PET-OMat-S (machine-learned potential) gives Ni2C [I4/mcm] a volume of 8.7 Å³ per atom.

DFT (PBEsol) predicts that Sc2CuAgSe4 [Cm] (at 6 GPa) has a volume of 19.5 Å³ per atom.

optB88-vdW gives SiGe7 [Pmm2] a volume of 23.9 Å³ per atom.

DFT (PBEsol) predicts that KLi2As [R3m] has a lowest optical phonon at the zone centre (negative if imaginary) of 60.23 cm⁻¹.

HISS predicts that hexagonal palladium monotelluride (-0.75% [0001] uniaxial strain) (remark: without LO-TO splitting) has a highest zone-center phonon frequency of 190 cm⁻¹.

DFT-LDA predicts that InGaO3 [Cmc2_1] ([100] axis strained by +1.5%, remaining dimensions unchanged) has a calculated band gap of 1.48 eV. As measured, unstrained InGaO3 (β-Ga2O3 type, C2/m) has a band gap of 3.3 eV (approximate).

HSE06 hybrid DFT gives SrCaPb2O6 [Pmc2_1] a bulk modulus of 132 GPa.

r2SCAN meta-GGA gives Sn4Si3Ge [Cm] a highest zone-centre vibration of the computed cell of 432.2 cm⁻¹ and an energy of mixing from SnGe and SnSi in the P-6m2 structure of 2.398 meV/atom.

DFT (PBEsol) gives ZrIr2Pt [P4/mmm] a formation energy of -0.84 eV per atom.

SevenNet-0 (machine-learned potential) predicts that ScMnCo4 [F-43m] has a formation energy of -0.15 eV per atom.

r2SCANh+SOC gives Pb3CdS2Se2 [R3m] a calculated band gap of 0.94 eV.

PET-MAD-S 1.6 (machine-learned potential) predicts that stannite copper cadmium tin sulfide [I-42m] (+3.6% [100] uniaxial strain) has a lowest optical phonon at the zone centre (negative if imaginary) of 58.39 cm⁻¹.

PBEsol+D3 gives MgSO4 [Cmcm] (at 7.5 GPa) a calculated band gap of 6.19 eV.

RPA@r2SCAN gives lithium hexafluorophosphate (LiPF6) [Fm-3m] a formation energy of -2.84 eV per atom. Experiment gives LiPF6 (R-3) a formation enthalpy of -2296 kJ/mol (298.15 K).

DFT (PBEsol) gives AgCd2InSe2S2 [Fmm2] a bulk modulus of 57 GPa.

PBEsol+D3(BJ) gives NaCuGaBO4 [I-4] (remark: doubtful: it includes the strain energy of another functional's geometry) a formation energy of -1.71 eV per atom.

r2SCAN+D3(BJ) gives ZrTiAg [I4mm] (-1% [100] uniaxial strain) a density of states within about 0.2 eV of the Fermi level of 0.646 states/eV per atom, a mean Fermi velocity of 3.435 10⁵ m/s, an energy relative to the unstrained cell of 0.675 meV/atom and a uniaxial stress, positive in tension of -1.169 GPa.

DFT-LDA predicts that cubic titanium disulfide (remark: doubtful: it includes the strain energy of another functional's geometry) has a formation energy of -1.51 eV per atom. As measured, TiS2 (A (low-temperature solid), P-3m1) has a formation enthalpy of -407.1 kJ/mol (298 K).

DFT (PBEsol) gives ZrAlSe [P4/nmm] a volume of 19.3 Å³ per atom.

MACE-MPA-0+D3(BJ) (machine-learned potential) predicts that CaN2Cl2 [C2/m] ((001) biaxial strain, ε = +2.4%) has an energy relative to the unstrained cell of 2.221 meV/atom and a mean in-plane stress, positive in tension of 0.554 GPa.

DFT (PBEsol) gives CuAlSn [F-43m] an elastic constant C44 of 33.56 GPa, a Drude plasma energy (mean over directions) of 6.905 eV, a resistivity times mean free path, ρλ (mean over directions) of 11.36 10⁻¹⁶ Ω m², a Poisson's ratio (Hill average) of 0.335, a longitudinal speed of sound in a polycrystal of 4.527 km/s and a transverse speed of sound in a polycrystal of 2.257 km/s.

HSE03 gives Al4SbAs3 [P2_1] (remark: doubtful: it includes the strain energy of another functional's geometry) an energy of mixing from AlAs and AlSb in the Pa-3 structure of 20.61 meV/atom.

optB88-vdW gives InCrO2 [R-3m] ((11-20) biaxial strain, ε = +0.5%) a net magnetic moment of 0.74 μB per atom.

HISS+SOC gives Ir2Pt [Immm] (cell parameters taken from Ir2Ni) a density of states within about 0.2 eV of the Fermi level of 0.645 states/eV per atom and a mean Fermi velocity of 6.378 10⁵ m/s.

HSE06 hybrid DFT gives Na2BeGeSe3S [P1] a calculated smallest direct gap of 3.253 eV.

HSE12s gives MgCdRh2N2 [P4/mmm] a density of states within about 0.2 eV of the Fermi level of 0.374 states/eV per atom, a shear modulus (Hill average) of 58.82 GPa, a Young's modulus (Hill average) of 156.2 GPa, an elastic constant C11 of 171.5 GPa, an elastic constant C12 of 73.16 GPa and an elastic constant C13 of 107.5 GPa.

DFT (PBEsol) gives WPt3 [P4/mmm] a resistivity at 300 K of 8.4 μΩ cm.

rigid-ion Morse (force field) gives calcium oxide (CaO) [P6_3/mmc] a volume of 13.7 Å³ per atom. When CaO (Fm-3m) is measured, the volume is 13.97 Å³/atom (293 K, diffraction).

r2SCAN meta-GGA gives BaScMg2In2 [P-3m1] a formation energy of -0.39 eV per atom.

HSE06 hybrid DFT predicts that SnCSi6 [Cm] has a calculated band gap of 0.00 eV.

DFT (PBEsol) predicts that Ca2HfZrSbP3 [Pm] (2 GPa) has a density of states within about 0.2 eV of the Fermi level of 0.199 states/eV per atom.

DFT-LDA gives Cd2Zn4S3Se3 [P3m1] (-0.5% biaxial strain in the (10-10) plane) a volume of 21.7 Å³ per atom.